DFT-PBEsol predicts that RuMn (R-3m) (remark: not the ground state; doubtful) has a theoretical band gap of 0.00 eV.

DFT-HSE06 gives tetragonal TiNbMoZn (P4mm, #99) a density of states within about 0.2 eV of the Fermi level of 0.652 states/eV per atom, a mean Fermi velocity of 3.464 10⁵ m/s, a shear modulus (Hill average) of 37.03 GPa, a Young's modulus (Hill average) of 103.1 GPa, an elastic constant C11 of 261.5 GPa and an elastic constant C12 of 142.3 GPa.

MS0 predicts that orthorhombic WVCSi (Pmm2, #25) has a density of states within about 0.2 eV of the Fermi level of 0.487 states/eV per atom and a mean Fermi velocity of 3.036 10⁵ m/s.

LMBJ predicts that BeHgCdO3 (Imm2) has a theoretical band gap of 0.95 eV.

SCAN predicts that rhombohedral ZnAlSbS (R3m, #160) has a volume of 24.5 Å³ per atom.

DFT-r2SCAN predicts that stannite Cu2CdSnS4 (I-42m) (at 3 GPa) (remark: without LO-TO splitting) has a highest zone-center phonon frequency of 365 cm⁻¹.

DFT-r2SCAN predicts that Ru3RhAl4 (Pmmm) has a density of 8.063 g/cm³, a mean distance to the nearest neighbour of 2.569 Å, a lattice constant a of 2.974 Å, a lattice constant b of 4.217 Å, a lattice constant c of 8.440 Å and a mean distance from the Rh site to its 14 nearest neighbours of 2.754 Å.

DFT-HSE06 predicts that trigonal MnNi3Ga2 (P-3m1, #164) (-0.75% equibiaxial strain in (0001)) (remark: doubtful) has an energy relative to the unstrained cell of 1.274 meV/atom and a mean in-plane stress, positive in tension of -2.344 GPa.

HLE16 gives orthorhombic Sr3MgO4 (Cmmm, #65) a mean electronic relative permittivity of 3.251 and a long-wavelength refractive index (mean over directions) of 1.803.

Experiment gives AlPO4 (P3121) a volume of 12.89 Å³/atom (diffraction). DFT-PBEsol gives beta-cristobalite aluminum phosphate a volume of 17.7 Å³ per atom.

DFT (LDA) predicts that tetragonal Hf2CB (P4/nmm, #129) has a density of states within about 0.2 eV of the Fermi level of 0.322 states/eV per atom.

r2SCAN+D3(BJ) predicts that monoclinic Au4H4SeS3 (Cm, #8) has a volume of 18.6 Å³ per atom.

In experiments on unstrained Nb (Im-3m), the volume is 18.56 Å³/atom (diffraction). SG4 predicts that body-centered cubic niobium (-2% equibiaxial strain in (001)) has a volume of 17.1 Å³ per atom.

PET-MAD-S 1.6 (machine-learned potential) gives tetragonal Ti2ZnIn (P4/mmm, #123) (remark: without LO-TO splitting) a highest zone-center phonon frequency of 282 cm⁻¹.

DFT-HSE06 gives tetragonal Rb2SCl4IBr (I4mm, #107) a theoretical band gap of 1.99 eV.

r2SCAN+SOC predicts that Ga2AlBP4 (R3m) has a formation energy of -0.38 eV per atom.